CsRb2As (space group Fm-3m) | PBEsol+D3 (remark: without LO-TO splitting) | highest optical phonon frequency at Γ: 89 1/cm
trigonal rubidium lanthanum tin bromide RbLaSnBr6 (space group P312, #149) | r2SCAN (remark: without LO-TO splitting) | highest optical phonon frequency at Γ: 164 1/cm
LaHgSbO (space group P4/nmm) | r2SCAN (remark: without LO-TO splitting) | highest optical phonon frequency at Γ: 351 1/cm
6H-PbI2 (space group P3m1) | r²SCAN+rVV10 (remark: without LO-TO splitting) | highest optical phonon frequency at Γ: 127 1/cm [experiment: PbI2 (layered hexagonal, P-3m1): highest zone-centre phonon = 94.1 cm⁻¹ (film, 300 K, Raman)]
Ti3C (space group R-3c) | MACE-MPA-0 (machine-learned potential) (remark: without LO-TO splitting) | highest optical phonon frequency at Γ: 528 1/cm
orthorhombic HfZr2Co3Zn3In3 (space group Imm2, #44), (001) plane strained biaxially by +1% | r2SCAN (remark: without LO-TO splitting) | highest optical phonon frequency at Γ: 232 1/cm
Ge4S2Se5Te (space group P3m1) | rVV10 (remark: without LO-TO splitting) | highest optical phonon frequency at Γ: 322 1/cm
monoclinic ordered Ti0.5Zr0.5Si (space group C2/m, #12) | PET-MAD-S 1.6 (machine-learned potential) (remark: without LO-TO splitting) | highest optical phonon frequency at Γ: 354 1/cm
rhombohedral zinc lead fluoride ZnPbF6 (space group R-3, #148) | HSE06 (remark: without LO-TO splitting) | highest optical phonon frequency at Γ: 582 1/cm
orthorhombic Nb5V intermetallic (space group Cmmm, #65) | r2SCAN (remark: without LO-TO splitting) | highest optical phonon frequency at Γ: 227 1/cm
orthorhombic Pt2AgZn intermetallic (space group Pmm2, #25) | SevenNet-0 (machine-learned potential) (remark: without LO-TO splitting) | highest optical phonon frequency at Γ: 162 1/cm
cubic magnesium scandium oxide MgSc3O (space group Pm-3m, #221) | LDA (remark: without LO-TO splitting) | highest optical phonon frequency at Γ: 450 1/cm
hexagonal La2O3 (space group P-3m1), +1.5% uniaxial strain along [11-20] | PBEsol (remark: without LO-TO splitting) | highest optical phonon frequency at Γ: 438 1/cm [experiment: unstrained La2O3 (P-3m1): highest zone-centre phonon = 408 cm⁻¹ (single crystal, Raman spectroscopy)]
hexagonal titanium(II) selenide (space group P63/mmc, #194), uniaxial ε_[0001] = +1%, ε⊥ = 0 | PBEsol (remark: without LO-TO splitting) | highest optical phonon frequency at Γ: 266 1/cm
tetragonal lead platinum oxide PbPtO4 (space group I41md, #109) | r2SCAN (remark: without LO-TO splitting) | highest optical phonon frequency at Γ: 732 1/cm
TaWSe3S (space group Pm), -0.75% biaxial strain in the (001) plane | rVV10 (remark: without LO-TO splitting) | highest optical phonon frequency at Γ: 347 1/cm
ScZr4NbSi4 (space group P4/m) | PBEsol (remark: without LO-TO splitting) | highest optical phonon frequency at Γ: 421 1/cm
Sn3C2Ge (space group Imm2) | PBEsol (remark: without LO-TO splitting) | highest optical phonon frequency at Γ: 562 1/cm
anti-ReO3-type trisodium nitride | MACE-MPA-0 (machine-learned potential) (remark: without LO-TO splitting) | highest optical phonon frequency at Γ: 373 1/cm
rhombohedral silver yttrium telluride AgYTe2 (space group R3m, #160) | HSE06 (remark: without LO-TO splitting) | highest optical phonon frequency at Γ: 213 1/cm
tetragonal sodium silver indium sulfide NaAgIn2S4 (space group I-4, #82) | PBEsol (remark: without LO-TO splitting) | highest optical phonon frequency at Γ: 318 1/cm
triclinic NaVOBr3Cl (space group P1, #1) | r²SCAN+rVV10 (remark: without LO-TO splitting) | highest optical phonon frequency at Γ: 904 1/cm
OsPdP (space group F-43m) | HSE06 (remark: without LO-TO splitting) | highest optical phonon frequency at Γ: 340 1/cm
tetragonal Cs5CuO2Te (space group P4/mmm, #123), under 1.5 GPa | PBEsol (remark: without LO-TO splitting) | highest optical phonon frequency at Γ: 632 1/cm
tetragonal Pb2CaSbBr2Cl (space group P4/mmm, #123) | LDA (remark: without LO-TO splitting) | highest optical phonon frequency at Γ: 210 1/cm
monoclinic Ca4H6BrCl (space group C2/m, #12), +1.5% (010) biaxial strain, out-of-plane dimension fixed | r²SCAN+D3(BJ) (remark: without LO-TO splitting) | highest optical phonon frequency at Γ: 1154 1/cm
tetragonal CoRuAu2 intermetallic (space group I-4m2, #119), at the lattice parameters of RuRhAu2 | r2SCAN (remark: without LO-TO splitting) | highest optical phonon frequency at Γ: 176 1/cm
CoPt3O6 (space group Cmmm), at 2 GPa | SevenNet-0 (machine-learned potential) (remark: not the ground state; without LO-TO splitting) | highest optical phonon frequency at Γ: 693 1/cm
cubic MgZrAuZn intermetallic (space group F-43m, #216) | HSE06 (remark: without LO-TO splitting) | highest optical phonon frequency at Γ: 245 1/cm
cubic ordered Ba0.5Sr0.5NbO3 (space group Fm-3m, #225), under 7.5 GPa | PBEsol (remark: without LO-TO splitting) | highest optical phonon frequency at Γ: 792 1/cm
hexagonal Ag5Sn intermetallic (space group P-62m, #189), +2% (0001) biaxial strain, out-of-plane dimension fixed | r2SCAN (remark: without LO-TO splitting) | highest optical phonon frequency at Γ: 143 1/cm
CaPtAsN (space group P4/nmm) | PET-OMat-S (machine-learned potential) (remark: without LO-TO splitting) | highest optical phonon frequency at Γ: 773 1/cm